Calculated properties

delafossite cuprous aluminate(11-20) surface (R-3m), slab thickness = 5.7 Å
functional: r²SCAN-L
ionization potential: 4.70 eV

Ga<sub>3</sub>AlSiO<sub>8</sub> (Cm), P<sub>O</sub> (site 6 of 8), on 1 of 16 sublattice sites
functional: PBEsol+SOC
total magnetic moment per cell: 1 μ_B
maximum local spin moment: 0.326 μ_B
largest single-atom μ<sub>orb</sub> (magnitude): 0.003 μ_B

Pd<sub>5</sub>Ag<sub>4</sub>Zn(110) surface (P4/mmm), slab thickness = 6.0 Å
functional: HSE06
theoretical electronic band gap: 0.00 eV

NiAg<sub>2</sub>Cu<sub>4</sub>(11-20) surface (R3m), slab thickness = 5.3 Å
functional: HSE06
remark: doubtful
electron work function: 4.14 eV

SiS (silicon monosulfide) (Cmc2<sub>1</sub>), two-dimensional crystal, 4-layer stack
functional: r²SCAN
remark: doubtful: the cells may differ in a second way, such as a distortion that only some of them made, so their differences needn't come from the stated change
E<sub>vac</sub> − E<sub>CBM</sub>: 4.69 eV

GaAl<sub>6</sub>N<sub>3</sub>P<sub>4</sub> (R3m), neutral P<sub>N</sub> (next to 3 Al and 1 Ga), 42-atom supercell, referenced to the pure elements
functional: SCAN+rVV10
remark: doubtful: it includes the strain energy of another functional's geometry
E<sub>f</sub>: -0.12 eV

V<sub>2</sub>Pd (Fd-3m)
functional: r²SCAN
a: 6.886 Å

Mg<sub>2</sub>ScPd<sub>2</sub> (P-3m1), Ag<sub>Mg</sub>, on 1 of 12 sublattice sites
functional: HSE06
substitution energy: 0.50 eV

FeIr<sub>5</sub>In<sub>4</sub> (P4/mmm)
functional: r²SCAN
incompressibility: 205 GPa

Ge<sub>8</sub>SSe<sub>3</sub>Te<sub>4</sub> (Pm), As<sub>Te</sub> (site 4 of 4), on 1 of 8 sublattice sites
functional: r²SCAN+rVV10
a: 8.355 Å
lattice parameter b: 3.986 Å
unit cell dimension c: 11.68 Å
avg. dopant–NN distance (6 neighbors): 2.805 Å
relative change in volume per atom: -2.725 %

Sc<sub>4</sub>PdAg<sub>3</sub> (P4/mmm)
functional: r²SCAN+SOC
remark: doubtful: it includes the strain energy of another functional's geometry
formation energy from the elements: -0.45 eV atom⁻¹

GdRuO<sub>4</sub>(001) surface (P2<sub>1</sub>/c), slab thickness = 3.6 Å
functional: PBEsol
remark: not the ground state
theoretical electronic band gap: 0.22 eV

BaSi<sub>2</sub> (barium disilicide) (P4<sub>3</sub>32)
functional: r²SCAN
a: 6.736 Å
lab value: a = 6.715 Å (SrSi2 type)

ZrFeNi<sub>4</sub> (F-43m), Pt<sub>Ni</sub>, on 1 of 16 sublattice sites
functional: r²SCAN+rVV10
D(E) averaged from about 0.4 eV below to about 0.4 eV above E<sub>F</sub>: 0.829 states/eV per atom
spin polarisation near the Fermi level: -53.93 %
total magnetic moment per cell: 16.5 μ_B
maximum local spin moment: 3.211 μ_B

ZrIn<sub>2</sub>Ga (I4/mmm), neutral Va<sub>Zr</sub>, supercell of 36 atoms
functional: HSE06
D(E) averaged from about 0.4 eV below to about 0.4 eV above E<sub>F</sub>: 0.286 states/eV per atom

Cs<sub>2</sub>SiH<sub>6</sub> (P-3m1)
functional: EV93
average electron effective mass: 0.46 mₑ

LaCrF<sub>6</sub>(001) surface (Fm-3m), slab thickness = 12.6 Å
functional: HSE06
net magnetization: 0.38 μB/atom

InGaAl2P2Sb2 (Cm), (010) surface, 8.3 Å film
functional: PBEsol+D3(BJ)
E<sub>vac</sub> − E<sub>CBM</sub>: 3.68 eV

Mg6Pd5Sn (Immm), (001) surface, 13.3 Å film
functional: HISS
theoretical electronic band gap: 0.00 eV

Na<sub>2</sub>PbMnCl<sub>6</sub> (R3), S<sub>Cl</sub> (site 1 of 2), on 1 of 24 sublattice sites
functional: PBEsol
total magnetic moment per cell: 19 μ_B
maximum local spin moment: 4.409 μ_B

MgY2Cu2 (P4/mbm), (100) surface, 3.8 Å film
functional: HSE06
remark: doubtful: it includes the strain energy of another functional's geometry
γ<sub>surf</sub>: 1.21 J/m²

rutile germania (P4<sub>2</sub>/mnm), Au<sub>Ge</sub>, on 1 of 8 sublattice sites
functional: CAM-B3LYP
remark: doubtful
theoretical max. energy gap near E<sub>F</sub>: 1.855 eV
total magnetic moment per cell: 0.000 μ_B
maximum local spin moment: 0.000 μ_B
lab value: undoped GeO2 (rutile, P42/mnm): band gap = 4.6 eV (single crystal, spectroscopic ellipsometry)

Ti<sub>4</sub>Ru<sub>5</sub>Al (P4/mmm), Hf<sub>Ti</sub> (14-fold site), x_Hf = 5%
functional: HSE06
D(E) averaged from about 0.4 eV below to about 0.4 eV above E<sub>F</sub>: 0.181 states/eV per atom

ScGeO, (100)-oriented film, ≈7-Å-thick layer with the outermost Sc substituted by La, indices in the ordered crystal's lattice basis
functional: HISS
remark: doubtful
electron work function: 2.29 eV

LaYO<sub>3</sub> (lanthanum yttrium oxide) (P-6m2), As<sub>O</sub>, on 1 of 18 sublattice sites
functional: r²SCAN
total magnetic moment per cell: 1 μ_B
maximum local spin moment: 0.510 μ_B

Pt<sub>4</sub>Cu<sub>5</sub> (I4/mmm)
functional: PBEsol
D(E) averaged from about 0.2 eV below to about 0.2 eV above E<sub>F</sub>: 0.744 states/eV per atom
Voigt–Reuss–Hill shear modulus: 69.72 GPa
Hill-averaged Young's modulus: 189.2 GPa
c<sub>11</sub>: 339.7 GPa
c<sub>12</sub>: 127.5 GPa
c<sub>13</sub>: 191.5 GPa

PdCu<sub>3</sub>Ga<sub>3</sub>(0001) surface (P6<sub>3</sub>/m), slab thickness = 10.4 Å
functional: OFR2
electron work function: 4.62 eV

Nb<sub>4</sub>Co<sub>3</sub>IrPb<sub>4</sub> (P-43m)
functional: HSE06
formation energy from the elements: 0.03 eV atom⁻¹

ScVO<sub>3</sub> (R3c)
functional: PBEsol
volume per atom: 10.6 Å^3/atom

TiRh<sub>3</sub> (Pm-3m), Sc<sub>Ti</sub>, on 1 of 8 sublattice sites
functional: MS0
D(E) averaged from about 0.4 eV below to about 0.4 eV above E<sub>F</sub>: 0.796 states/eV per atom

Y<sub>2</sub>MnS<sub>4</sub> (Fd-3m)
functional: PET-OMat-S (machine-learned potential)
volume per atom: 24.3 Å^3/atom

Mo<sub>2</sub>BC (molybdenum borocarbide) (Cmcm), (100) slab, slab thickness = 7.7 Å
functional: r²SCAN
γ<sub>surf</sub>: 3.22 J/m²